DFT results

Task: estimate the optB88-vdW result for anatase hafnium oxide (I4<sub>1</sub>/amd) (at 12 GPa).
Answer: volume 13.3 A^3/atom
When HfO2 (P21/c) at ambient pressure is measured, the volume is 11.53 Å³/atom (diffraction).

Q: What does DFT (PBEsol) give for hexagonal RhTiSi (P6<sub>3</sub>/mmc)?
A: The volume is 13.7 A^3/atom.

Q: What does PET-OMAD-S (machine-learned potential) give for tetragonal V<sub>2</sub>TiScP<sub>2</sub> (I4mm)?
A: The volume is 14.1 A^3/atom.

Q: What does DFT (PBEsol) give for Be3Cd3S5Se (P3m1)?
A: The volume is 19.6 A^3/atom.

Task: estimate the WC result for tetragonal Mg<sub>2</sub>AsCl (P4/mmm).
Answer: volume 20.2 A^3/atom

Q: What does SevenNet-l3i5+D3(BJ) (machine-learned potential) give for Rb2NaNbO4 (I-42m)?
A: The volume is 21.0 A^3/atom.

Q: What does HSE06 hybrid DFT give for monoclinic Pt<sub>3</sub>Co (C2/m) (+2.4% biaxial strain in the (001) plane)?
A: The volume is 15.1 A^3/atom.
As measured, unstrained Pt3Co (Pm-3m) has a volume of 14.06 Å³/atom (diffraction).

Task: estimate the r2SCAN meta-GGA result for orthorhombic InGaNAs (Pmn2<sub>1</sub>).
Answer: volume 18.7 A^3/atom

Task: estimate the AM05 result for Pb2FeWO6 (Fm-3m).
Answer: volume 12.6 A^3/atom

Q: What does HSE06 hybrid DFT give for beta-CuCNS (R3m)?
A: The volume is 17.9 A^3/atom.
Experiment gives CuCNS (Pbca) a volume of 16.53 Å³/atom (diffraction).

Task: estimate the r2SCAN meta-GGA result for trigonal InZnMoF<sub>6</sub> (P312).
Answer: volume 17.1 A^3/atom

Task: estimate the HSE06 hybrid DFT result for rhombohedral ordered Sn<sub>0.5</sub>Si<sub>0.125</sub>Ge<sub>0.375</sub> (R3m).
Answer: volume 28.4 A^3/atom

Task: estimate the HSE06 hybrid DFT result for rhombohedral PtTe (R3m).
Answer: volume 22.2 A^3/atom
Measurements on PtTe (P63/mmc) find a volume of 19.93 Å³/atom (diffraction).

Q: What does optB88-vdW give for tetragonal In<sub>2</sub>GeS (I-42d)?
A: The volume is 29.3 A^3/atom.

Q: What does r2SCAN meta-GGA give for CdPb5Se3Te3 (P3m1)?
A: The volume is 37.8 A^3/atom.

Task: estimate the r2SCAN meta-GGA result for orthorhombic Mo<sub>3</sub>Nb<sub>2</sub> (Fmmm).
Answer: volume 16.5 A^3/atom